KYSeTe [R3m, rhombohedral] by rev-vdW-DF2 => average volume per atom 31.6 Å^3/atom
Sn₃PbS₈ [R3̄, rhombohedral] by PET-OMat-S (machine-learned potential) => average volume per atom 27.1 Å^3/atom
h-BN [P63/mmc], at 6 GPa by GFN1-xTB (tight binding) => average volume per atom 7.8 Å^3/atom; vs lab value: BN (P63/mmc) at ambient pressure: volume = 9.04 Å³/atom (diffraction)
Zn₂Al [C2/m, monoclinic], lattice fixed to that of Au₂Al by r²SCAN+SOC => calculated bandgap energy 0.00 eV